1. orthorhombic TaW₂MoSe₈ [Pmm2, No. 25]: PBE+D3(BJ) (remark: doubtful) density of states within about 0.4 eV of the Fermi level 0.260 states/eV per atom
2. Al4P2AsSb [R3m], (11-20) surface, 10.1 Å film: revTPSS (remark: doubtful: it includes the strain energy of another functional's geometry) surface energy 0.66 J/m²
3. Cu [Fm-3m], neutral H interstitial, 27-atom cell: r2SCAN density of states within about 0.4 eV of the Fermi level 0.275 states/eV per atom
4. Ge6SiC3 [Cm]: PBE+D3(BJ) density of states within about 0.4 eV of the Fermi level 0.078 states/eV per atom
5. monoclinic In₅GaSb₃As₃ [Cm, No. 8]: AM05 energy of mixing from In5GaAs6 and In5GaSb6 in the Cm structure 15.38 meV/atom
6. tetragonal SrMnO₃ [I4/mcm, No. 140]: HSE06 calculated widest gap near the Fermi level 1.781 eV, calculated gap between filled and empty levels 1.781 eV, largest spin moment on one atom 2.820 μB [measured: SrMnO3 (4H hexagonal perovskite, P63/mmc): band gap 2.5 eV (film, UV-Vis transmission); SrMnO3 (cubic perovskite, Pm-3m): ordered moment 2.6 μB (for Mn)]
7. monoclinic BiSbSeTe₂ [Pm, No. 6], freestanding sheet, number of layers: 2: r2SCAN+D3(BJ) cleavage energy 0.33 J/m²
8. monoclinic ordered K₀.₈Na₀.₂Cl [C2/m, No. 12]: PBE lattice constant a 14.61 Å, lattice constant b 4.391 Å, lattice constant c 10.80 Å, density 1.964 g/cm³, mean distance to the nearest neighbour 3.051 Å, β of the conventional cell 119.5 °